{"compound": "AlSb", "space_group": "Pmmn, #59", "observed": "AlSb (F-43m): volume 28.86 Å³/atom (diffraction)", "method": "r2SCAN", "V/N [Å³/atom]": 24}